DFT results

formula & space group & theory & volume [Å³ per atom] & lab value \\
\hline
Be$_{13}$C$_{5}$N$_{2}$ & No. 62 & r²SCAN & 6.8 & - \\
Cu2GaAlTe4 & I-4 & r2SCAN+rVV10 & 27.0 & - \\
Sc$_{2}$CCl$_{2}$ & No. 166 & r2SCAN+rVV10 & 18.0 & - \\
Ca$_{2}$C$_{3}$H$_{3}$IBr$_{3}$ & No. 147 & r²SCAN & 21.9 & - \\
NaBa2AlO4 & P213 & r²SCAN & 17.2 & - \\
Mg2ZnTe3 & Cc & r2SCAN+rVV10 & 31.6 & - \\
Ag$_{2}$GeS$_{3}$ & No. 36 & r2SCAN+rVV10 & 21.9 & volume = 22.06 Å³/atom (diffraction) \\
AgTiRuO6 & Cmmm & r²SCAN & 11.2 & - \\